[r2SCAN0] YZn8Ti7F48 in R-3 (remark: the magnetic order is undecided): largest atomic moment = 0.10 μB, magnetisation = 0.01 T
[the study of a defect (r2SCAN+rVV10, against HSE06's band edges, with one trapped carrier's self-interaction removed)] MgTe in F-43m, interstitial Cu (Cu_{i}): defect's formation energy in mid-gap, under the growth that favours it = 1.27 eV, interstitial's formation energy in mid-gap, from its element = 1.27 eV
[r²SCAN] ZrFeP in Pnma: formation energy = -1.0 eV/atom
[r²SCAN] SrMgSi(102) slab in Pnma: surface energy = 0.8 J/m2
[r2SCAN+rVV10] Ba2O(SeO4) in P2_1/c: density = 4.90 g/cm³, energy above competing phases = 25 meV/atom, cohesive energy = 4.82 eV/atom
[r2SCAN+rVV10] La3Nd2Sn4(010) slab in P2_1/c: work function = 2.7 eV
[r2SCAN+rVV10] Bi24NbSb7S48(101) slab in P1 (remark: may be polar): surface energy = 0.3 J/m2
[r2SCAN+rVV10] Ca2Pd2In in C2/c: elongation of the equilibrium shape = 1.07, flatness of the equilibrium shape = 1.01, share of the equilibrium shape on its main form of face = 17 %, mean surface energy of the equilibrium shape = 1.09 J/m², formation energy of a 5 nm particle = -0.558 eV per atom, sphericity of the equilibrium shape = 0.96
[r²SCAN] ZnAl2GeN4 in I-42m: electronic permittivity by r2SCAN = 4.85
[r²SCAN] NbCoSi(112) slab in Pnma, spin-unpolarized: work function = 4.5 eV
[r²SCAN] La2Al17 in R-3m: net magnetic moment = 0.0 μB/atom
[r2SCAN+rVV10] Ag3ZnAl2 in Pmmn: net magnetic moment = 0.0 μB/atom
[r2SCAN+rVV10] Er2(CN2)NBr in Cmmm (remark: 4f levels left out): calculated band gap = 2.1 eV
[HSE06, as a correction to r2SCAN] Sr2LaSbO6(001) slab in P2_1/c (remark: edges about 1.0 eV deeper on a face of like energy): electron affinity by HSE06 = 0.04 eV, ionisation energy by HSE06 = 5.63 eV
[r²SCAN] Ti4AlC2 in Cmcm: shear modulus = 116 GPa, Young's modulus = 283 GPa
[r²SCAN] Lu2IrGa8 in P4/mmm: net magnetic moment = 0.0 μB/atom
[r²SCAN] Co2GaAl(110) slab in P4/mmm: work function = 4.9 eV
[r2SCAN+rVV10] Rb2HgSe2 in Pbam, (101) surface: surface energy = 0.3 J/m2
[an estimate of Ce³⁺'s light (PBEsol ΔSCF and a learned potential's force constants)] Sr2Ga2O5 in Pbca: estimated Stokes shift of Ce³⁺ = 0.28 eV, estimated width of each of Ce³⁺'s two emission bands at 300 K = 214 meV
[HSE] h-YInO3: calculated least direct gap = 3.87 eV, calculated band gap with spin-orbit coupling = 3.57 eV; vs measured: band gap = 3.8 eV (powder, diffuse reflectance edge)
[r²SCAN] BaCuSi in P2_13: formation energy = -0.4 eV/atom
[r²SCAN] NiFeV4O12 in P-1: bulk modulus = 60 GPa
[G0W0 with spin-orbit coupling] Mg3ZnTe4 in I-42m: calculated band gap = 3.4 eV
[r2SCAN+rVV10] ThTiO4 in I4_1/amd: formation energy = -3.8 eV/atom